Within DFT-r2SCAN, trigonal Al3PAsSb (#156) (+2.4% (11-20) biaxial strain) is found to have a lattice parameter a of 4.141 Å, a unit-cell edge length c of 10.28 Å, a calculated density of 3.420 g/cm³, a mean distance to the closest neighbouring atom of 2.480 Å, a smallest first-neighbour distance of phosphorus of 2.408 Å and a first-shell P bond distance (max.) of 2.511 Å.
Within DFT-r2SCAN, rhombohedral In4AlPSb4 (#160) is found to have a lattice parameter a of 4.485 Å, a unit-cell edge length c of 55.25 Å, a calculated density of 5.197 g/cm³ and a mean distance to the closest neighbouring atom of 2.720 Å.
Within DFT-HSE06, rhombohedral Cd4ZnSTe4 (#160) is found to have a lattice parameter a of 4.483 Å, a unit-cell edge length c of 55.12 Å, a calculated density of 5.492 g/cm³, a mean distance to the closest neighbouring atom of 2.699 Å, a smallest first-neighbour distance of zinc of 2.660 Å and a first-shell Zn bond distance (max.) of 2.712 Å.
Within DFT-r2SCAN, orthorhombic W3Zn2CdAl6 (#69) is found to have a lattice parameter a of 5.415 Å, a length of lattice vector b of 8.278 Å, a unit-cell edge length c of 16.22 Å, a calculated density of 8.738 g/cm³ and a mean distance to the closest neighbouring atom of 2.669 Å.
Within DFT-HSE06, orthorhombic Cs5ClI4 (#71) is found to have a lattice parameter a of 5.383 Å, a length of lattice vector b of 7.708 Å, a unit-cell edge length c of 27.19 Å, a calculated density of 3.555 g/cm³, a mean distance to the closest neighbouring atom of 3.771 Å and an average distance between Cs and its 6 nearest neighbours of 3.839 Å.
Within DFT-HSE06, orthorhombic MgPb2S3 (#71) is found to have a lattice parameter a of 3.965 Å, a length of lattice vector b of 5.815 Å, a unit-cell edge length c of 12.30 Å, a calculated density of 6.265 g/cm³ and a mean distance to the closest neighbouring atom of 2.744 Å.
trigonal CaMgRh2Ge2 (#164) was studied in DFT-r2SCAN, where its lattice parameter a equals 4.264 Å, its unit-cell edge length c equals 6.943 Å, its calculated density equals 6.311 g/cm³ and its mean distance to the closest neighbouring atom equals 2.632 Å.
Within DFT-r2SCAN, cubic Zr3TaC (#221) is found to have a lattice parameter a of 4.553 Å, a calculated density of 8.209 g/cm³, a mean distance to the closest neighbouring atom of 2.465 Å and an average distance between Zr and its 2 nearest neighbours of 2.277 Å.
Within DFT-r2SCAN, BaCuP (P-6m2) is found to have a lattice parameter a of 4.176 Å, a unit-cell edge length c of 4.611 Å, a calculated density of 5.529 g/cm³ and a mean distance to the closest neighbouring atom of 2.719 Å.
Within DFT-r2SCAN, rhombohedral SrBi2SnO6 (#146) (at p = 4 GPa) is found to have a lattice parameter a of 5.956 Å, a unit-cell edge length c of 14.56 Å, a calculated density of 8.024 g/cm³ and a mean distance to the closest neighbouring atom of 2.156 Å.
Within DFT-HSE06, trigonal RbCu3SSe (#156) is found to have a lattice parameter a of 5.435 Å, a unit-cell edge length c of 6.526 Å, a calculated density of 3.852 g/cm³ and a mean distance to the closest neighbouring atom of 2.420 Å.
Within DFT-r2SCAN, Cu2Sb-type manganese aluminum germanide (#129) (-1% (110) biaxial strain) is found to have a lattice parameter a of 3.848 Å, a unit-cell edge length c of 5.918 Å, a calculated density of 5.859 g/cm³, a mean distance to the closest neighbouring atom of 2.501 Å, a smallest first-neighbour distance of aluminum of 2.479 Å and a first-shell Al bond distance (max.) of 2.742 Å. When unstrained MnAlGe (P4/nmm) is measured, a = 3.914 Å. When unstrained MnAlGe (tetragonal, P4/nmm) is measured, the density is 5.65 g/cm³.
Within DFT-r2SCAN, Ga5N2P3 (Imm2) is found to have a lattice parameter a of 3.586 Å, a length of lattice vector b of 18.20 Å, a unit-cell edge length c of 4.986 Å, a calculated density of 4.793 g/cm³ and a mean distance to the closest neighbouring atom of 2.105 Å.
MgCu2HfTe4 (I-42m) (-3% biaxial strain in the (001) plane) was studied in DFT-r2SCAN, where its lattice parameter a equals 6.045 Å, its unit-cell edge length c equals 12.78 Å, its calculated density equals 5.975 g/cm³, its mean distance to the closest neighbouring atom equals 2.628 Å, its smallest first-neighbour distance of hafnium equals 2.735 Å and its first-shell Hf bond distance (max.) equals 2.735 Å.
Zr5VAu2 (P-4m2) was studied in DFT-r2SCAN (remark: not the ground state), where its lattice parameter a equals 5.411 Å, its unit-cell edge length c equals 5.482 Å, its calculated density equals 9.320 g/cm³ and its mean distance to the closest neighbouring atom equals 2.779 Å.
Within DFT-PBEsol, PbHg2MgTe4 (I-4) is found to have a lattice parameter a of 6.682 Å, a unit-cell edge length c of 13.27 Å, a calculated density of 6.407 g/cm³, a mean distance to the closest neighbouring atom of 2.849 Å and an average distance between Te and its 4 nearest neighbours of 2.892 Å.
Within DFT-r2SCAN, orthorhombic GaAl2N3 (#71) (uniaxially strained by -1.6% along [010]) is found to have a lattice parameter a of 2.915 Å, a length of lattice vector b of 4.036 Å, a unit-cell edge length c of 8.750 Å, a calculated density of 5.347 g/cm³, a mean distance to the closest neighbouring atom of 2.018 Å and a smallest first-neighbour distance of aluminum of 2.018 Å.
Cs2Na2OIBr (I4mm) was studied in DFT-r2SCAN, where its lattice parameter a equals 5.037 Å, its unit-cell edge length c equals 18.10 Å, its calculated density equals 3.866 g/cm³ and its mean distance to the closest neighbouring atom equals 2.821 Å.
orthorhombic BaAlGaSe4 (#40) (uniaxially strained by -1.5% along [001]) was studied in DFT-r2SCAN, where its lattice parameter a equals 11.53 Å, its length of lattice vector b equals 11.48 Å, its unit-cell edge length c equals 6.158 Å, its calculated density equals 4.482 g/cm³, its mean distance to the closest neighbouring atom equals 2.535 Å and its smallest first-neighbour distance of gallium equals 2.396 Å.
Within DFT-r2SCAN, orthorhombic Pb2MgSSe2 (#44) (uniaxially strained by +0.75% along [100]) is found to have a lattice parameter a of 4.122 Å, a length of lattice vector b of 5.953 Å, a unit-cell edge length c of 12.56 Å, a calculated density of 6.771 g/cm³, a mean distance to the closest neighbouring atom of 2.841 Å and a smallest first-neighbour distance of sulfur of 2.660 Å.
orthorhombic lithium tetraselenophosphate (#31) (at p = 3 GPa) was studied in DFT-r2SCAN, where its lattice parameter a equals 7.899 Å, its length of lattice vector b equals 6.734 Å, its unit-cell edge length c equals 6.384 Å, its calculated density equals 3.596 g/cm³, its mean distance to the closest neighbouring atom equals 2.289 Å and its smallest first-neighbour distance of phosphorus equals 2.190 Å.
Al3NPAs (Imm2) (at 10 GPa) was studied in DFT-r2SCAN, where its lattice parameter a equals 3.607 Å, its length of lattice vector b equals 3.610 Å, its unit-cell edge length c equals 14.50 Å, its calculated density equals 3.533 g/cm³, its mean distance to the closest neighbouring atom equals 2.124 Å and its smallest first-neighbour distance of arsenic equals 2.323 Å.
Within DFT-r2SCAN, rhombohedral In2Al5As4Bi3 (#160) (uniaxially strained by +1.6% along [1-100]) is found to have a lattice parameter a of 4.343 Å, a unit-cell edge length c of 74.01 Å, a calculated density of 5.380 g/cm³, a mean distance to the closest neighbouring atom of 2.567 Å, a smallest first-neighbour distance of aluminum of 2.461 Å and a first-shell Al bond distance (max.) of 2.733 Å.
cubic calcium difluoride (#225) was studied in DFT-r2SCAN, where its lattice parameter a equals 5.439 Å, its calculated density equals 3.223 g/cm³, its mean distance to the closest neighbouring atom equals 2.355 Å, its smallest first-neighbour distance of calcium equals 2.355 Å and its first-shell Ca bond distance (max.) equals 2.355 Å. Experiment gives it a = 5.451 Å and a density of 3.18 g/cm³ (CaF2 type).
tetragonal KLiSe (#129) (at p = 3 GPa) was studied in DFT-PBEsol, where its lattice parameter a equals 4.329 Å, its unit-cell edge length c equals 6.948 Å, its calculated density equals 3.189 g/cm³, its mean distance to the closest neighbouring atom equals 2.775 Å, its smallest first-neighbour distance of selenium equals 2.555 Å and its first-shell Se bond distance (max.) equals 2.555 Å. Measurements on KLiSe (P4/nmm) at ambient pressure find a = 4.517, c = 7.241 Å (diffraction).
monoclinic CsTlIn2I4 (#10) was studied in DFT-r2SCAN, where its lattice parameter a equals 8.830 Å, its length of lattice vector b equals 5.089 Å, its unit-cell edge length c equals 8.846 Å, its calculated density equals 4.757 g/cm³, its mean distance to the closest neighbouring atom equals 3.540 Å and its interaxial angle β in the conventional cell equals 109.3 °.
Within DFT-PBEsol, rhombohedral KSmSe2 (#166) is found to have a lattice parameter a of 4.271 Å, a unit-cell edge length c of 22.45 Å, a calculated density of 4.880 g/cm³, a mean distance to the closest neighbouring atom of 3.009 Å, a smallest first-neighbour distance of samarium of 2.911 Å and a first-shell Sm bond distance (max.) of 2.911 Å.
Within DFT-r2SCAN, orthorhombic LuAgCuZn3 (#38) is found to have a lattice parameter a of 4.285 Å, a length of lattice vector b of 5.148 Å, a unit-cell edge length c of 8.899 Å, a calculated density of 9.178 g/cm³, a mean distance to the closest neighbouring atom of 2.618 Å and an average distance between Lu and its 18 nearest neighbours of 3.221 Å.
IBr (Cmcm) was studied in r2SCAN+D3(BJ), where its lattice parameter a equals 6.984 Å, its length of lattice vector b equals 4.950 Å, its unit-cell edge length c equals 8.681 Å, its calculated density equals 4.578 g/cm³, its mean distance to the closest neighbouring atom equals 2.720 Å and its average distance between Br and its 2 nearest neighbours equals 2.720 Å. Experiment gives IBr (Cmc21) a density of 4.42 g/cm³ (298 K).
Within DFT-r2SCAN, trigonal TiSi2C3 (#156) (uniaxially strained by -1% along [0001]) is found to have a lattice parameter a of 3.152 Å, a unit-cell edge length c of 7.790 Å, a calculated density of 3.470 g/cm³, a mean distance to the closest neighbouring atom of 1.903 Å, a smallest first-neighbour distance of carbon of 1.868 Å and a first-shell C bond distance (max.) of 2.065 Å.
Within DFT-r2SCAN, tetragonal Ag2Pd3Zn (#123) is found to have a lattice parameter a of 2.917 Å, a unit-cell edge length c of 10.82 Å, a calculated density of 10.83 g/cm³ and a mean distance to the closest neighbouring atom of 2.694 Å.
orthorhombic Al5P4As (#44) (at p = 8 GPa) was studied in DFT-r2SCAN, where its lattice parameter a equals 3.799 Å, its length of lattice vector b equals 18.99 Å, its unit-cell edge length c equals 5.369 Å, its calculated density equals 2.861 g/cm³, its mean distance to the closest neighbouring atom equals 2.316 Å and its smallest first-neighbour distance of aluminum equals 2.309 Å.